Simulation summary

1. FePdNi4 (space group C2/m), (110)-oriented surface, 12.8 Å thin film: HSE06 net spin moment 1.16 μB/atom
2. Sr4Bi2O (space group P21/m), neutral strontium vacancy (VSr) (site 3 of 3), 28-atom simulation cell, with respect to the elemental phases: r2SCAN+D3(BJ)-ATM (remark: doubtful: it includes the strain energy of another functional's geometry) defect formation enthalpy ΔH_f 3.45 eV
3. ZrIrCuAl (space group F-43m): PBEsol elastic stiffness c44 48.01 GPa, ν (Hill average) 0.406, isotropic aggregate V_P 4.753 km/s, isotropic aggregate V_S 1.889 km/s, Debye temperature from elastic constants 256.5 K
4. SrZnC2N4 (space group P21/m), neutral Sr vacancy, 32-atom cell, from the pure elements: HSE06 (remark: doubtful: it includes the strain energy of another functional's geometry) defect formation enthalpy ΔH_f 8.80 eV
5. InAl4AsP4 (space group Imm2): r2SCAN volume per atom 21.9 Å³/atom
6. HfZrSbAs (space group P-6m2), (11-20) surface, 9.7 Å film: r2SCAN+SOC (remark: doubtful: it includes the strain energy of another functional's geometry) surface formation energy 1.48 J m⁻²
7. GeS2 (space group I-42d), Mg substituting for Ge, 1 in 10: r2SCAN substitutional energy 0.86 eV
8. Hf2Ta2AlC3 (space group P63/mmc), zirconium at the hafnium position (ZrHf), 25% Zr doping: HSE06 D(E) averaged from about 0.4 eV below to about 0.4 eV above E_F 0.215 states/eV per atom
9. HfZr4CN4 (space group Imm2): HSE06 D(E) averaged from about 0.2 eV below to about 0.2 eV above E_F 0.274 states/eV per atom
10. chalcopyrite AgInSe2: r2SCAN elastic stiffness c44 19.01 GPa, ν (Hill average) 0.378, isotropic aggregate V_P 3.508 km/s, isotropic aggregate V_S 1.555 km/s, Debye temperature from elastic constants 171.9 K [observed: longitudinal speed of sound = 3.296 km/s (tetragonal chalcopyrite, ceramic, ultrasonic resonance interference), transverse speed of sound = 1.51 km/s (by ultrasonic resonance interference, on a polycrystal), Debye temperature = 138 K (chalcopyrite, single crystal)]
11. In4PAs3 (space group Cm), (010)-oriented surface, 4.3 Å thin film: PBEsol surface formation energy 0.47 J m⁻²
12. VFe8Pd3 (space group Pmmm): r2SCAN (remark: doubtful) D(E) averaged from about 0.4 eV below to about 0.4 eV above E_F 0.809 states/eV per atom, spin polarization ratio near the Fermi energy -69.40 %, maximum site-projected spin moment 2.985 Bohr magnetons
13. Al2Se2Te (space group I41md): PBEsol Voigt–Reuss–Hill shear modulus 16.71 GPa, Young's modulus (Voigt–Reuss–Hill average) 40.65 GPa, elastic stiffness c11 55.41 GPa, elastic stiffness c12 10.64 GPa, elastic stiffness c13 11.19 GPa, elastic stiffness c33 40.13 GPa
14. Hf2Zn2Ga (space group Cmmm), (110) surface, 12.0 Å film: mTASK work function Φ 3.29 eV
15. Cd3SnTe4 (space group I-42m), neutral Sn vacancy, 32-atom cell: HSE06 (remark: doubtful) calculated widest DOS gap near the Fermi level E_F 0.685 eV, net spin magnetic moment per cell 0.500 Bohr magnetons, maximum site-projected spin moment 0.072 Bohr magnetons
16. MnFeGa (space group I4mm), neutral antisite manganese on the gallium sublattice (MnGa), 27-atom simulation cell: PBEsol (remark: doubtful) average outward breathing displacement of the defect's nearest neighbours -0.024 Å, greatest distance moved by any host atom 0.046 Å
17. Sc4AgCu (space group P4/mmm): PET-OMat-S (machine-learned potential) volume per atom 20.9 Å³/atom
18. TaPtIn (space group F-43m): HSE06 bulk modulus B 178 GPa
19. La4GeAs2 (space group I-42d), bismuth at the germanium position (BiGe), 1/4 substitution: r2SCAN substitutional energy -0.12 eV
20. In2S3 (space group P1), antimony at the sulfur position (SbS) (site 2 of 3), 1/21 substitution: SevenNet-0+D3(BJ) (machine-learned potential) (remark: doubtful: this method may have relaxed the cell to another structure than the given one) substitutional energy 1.37 eV
21. CoPt2Pd2 (space group I4/mmm), (110)-oriented surface, 3.8 Å thin film: PBEsol work function Φ 5.38 eV
22. MgSn2Sb2 (space group Cmc21): PBEsol (remark: without LO-TO splitting) highest Γ-point phonon frequency 205 cm⁻¹
23. Ti2Pd2Sn (space group R-3m), (10-11)-oriented surface, 11.1 Å thin film: r2SCAN D(E) averaged from about 0.2 eV below to about 0.2 eV above E_F 0.591 states/eV per atom, spin polarization ratio near the Fermi energy 32.13 %, maximum site-projected spin moment 1.261 Bohr magnetons
24. Ge2SeTe (space group Pmc21), freestanding sheet, 3L: r2SCAN+rVV10 (remark: doubtful: the cells may differ in a second way, such as a distortion that only some of them made, so their differences needn't come from the stated change) ionization potential 4.37 eV
25. CaBe2P2 (space group P-3m1), (11-20)-oriented surface, 9.3 Å thin film: LDA E_vac − E_CBM 3.18 eV
26. LiAg3Cl4 (space group I-42m): r2SCAN calculated E_g^dir 2.334 eV
27. AgSbS2 (space group Pnma), (100) surface, 12.4 Å film: HISS calculated E_g^dir 1.608 eV [observed: bulk AgSbS2 (miargyrite, monoclinic, Cc): band gap = 1.72 eV (powder, diffuse reflectance spectroscopy)]
28. In2GaAlP4 (space group I-42m), zinc at the aluminum position (ZnAl), 1/4 substitution: HSE06 calculated widest DOS gap near the Fermi level E_F 2.073 eV, calculated energy of the lowest unoccupied state relative to the highest occupied state 0.000 eV [observed: undoped Al0.25Ga0.25In0.5P (alloy, F-43m): band gap = 2.25 eV (disordered alloy, at direct-indirect crossover composition)]
29. Pd5AuAs (space group P4/mmm), neutral arsenic vacancy (VAs), 28-atom simulation cell: r2SCAN+SOC D(E) averaged from about 0.4 eV below to about 0.4 eV above E_F 0.697 states/eV per atom
30. UMn4P2 (space group P42/mnm): PET-OMat-S (machine-learned potential) volume per atom 12.9 Å³/atom
31. TaFe (space group Pm-3m), (110) surface, 6.4 Å film: PET-OMat-S (machine-learned potential) surface formation energy 2.27 J m⁻²
32. GaSc2Al2N5 (space group C2/m): PBEsol volume per atom 9.7 Å³/atom